DFT results

Task: estimate the r²SCAN result for AlH₆Li₂Na [P2₁/c].
Answer: volume 9.4 Å³/atom

Task: estimate the r2SCAN+rVV10 result for Sb₂SnZn [I4̄2d].
Answer: volume 31.1 Å³/atom

Task: estimate the r2SCAN+rVV10 result for Sb [Cmce].
Answer: volume 31.1 Å³/atom
Measurements on Sb (R-3m) find a volume of 30.21 Å³/atom (299 K, diffraction).

Q: What does PBE give for Cs₆Mo₂O₉ [Fm3̄m] (treated as non-magnetic)?
A: The volume is 31.0 Å³/atom.

Q: What does PBE give for Na3Gd3Se2S4 [P-3m1]?
A: The volume is 24.5 Å³/atom.

Q: What does r²SCAN give for PrAu5Zn [P42/mmc]?
A: The volume is 19.4 Å³/atom.

Q: What does r²SCAN give for CuH₂K [C2/c]?
A: The volume is 15.8 Å³/atom.

Q: What does r2SCAN+D4 give for BrC₃N [P2₁/m]?
A: The volume is 18.8 Å³/atom.